DFT results

| Compound | Symmetry | Case | Theory | Result | measured |
|---|---|---|---|---|---|
| Cs2MnI4 | Pnma, #62 | - | r2SCAN+U+rVV10 | ΔH_f -1.4 eV/atom | - |
| Au4Al | P213, #198 | - | GGA-PBE | magnetization M 0.0 μB/atom | - |
| Ti5AlSb2 | I4/mcm, #140 | - | r²SCAN | magnetization M 0.0 μB/atom | - |
| PdCl2 | P21/c, #14 | - | r2SCAN+rVV10 | average volume per atom 23 Å3/atom | PdCl2 (Pnnm): volume 23.33 Å³/atom (diffraction) |
| InBr | Fm-3m, #225 | - | GGA-PBE | magnetization M 0.0 μB/atom | - |
| K3NiF6 | C2/m, #12 | - | r2SCAN+U | magnetization M 0.3 μB/atom | - |
| Na2Ga2O(BO3)2 | Ama2 | - | HSE06 | calculated band-gap energy 5.6 eV | - |
| Ti3Rh3Ga2Si | P-62m, #189 | - | r²SCAN | volumetric mass density 7.76 g/cc; cohesive energy E_c 5.34 eV/atom; D(E_F) 0.84 per eV per atom | - |
| AlCmO3 | R-3c, #167 | compare: elements | GGA-PBEsol | PBEsol equilibrium volume 10.46 Å3/atom; formation energy calculated with the PBEsol functional -3.221 eV/atom; maximum local magnetic moment (PBEsol) 6.30 μ_B | - |
| YPtSn | I41md, #109 | - | r²SCAN | calculated band-gap energy 0.0 eV | - |
| SiAsH | R-3, #148 | - | HSE06 | calculated band-gap energy 2.8 eV | - |
| Cs2Ag2HfTe4 | P42/mcm, #132 | - | GGA-PBE | calculated minimum direct band gap 1.88 eV | - |
| Sb2Te3 | Cmcm | - | r2SCAN+D4 | ΔH_f 0.0 eV/atom | Sb2Te3 (rhombohedral, R-3m): formation enthalpy -56.5 kJ/mol (298 K) |
| CsBr2F | Cmcm, #63 | - | r2SCAN+rVV10 | average volume per atom 35 Å3/atom | - |
| ZnMoO4 | P3121, #152 | - | r²SCAN | volumetric mass density 3.53 g/cc; energy relative to competing phases 35 meV atom⁻¹; cohesive energy E_c 5.03 eV/atom | ZnMoO4 (P-1): density 4.34 g/cm³ |
| AgCd2ScTe4 | R3m | - | HSE06 | calculated band-gap energy 1.3 eV | - |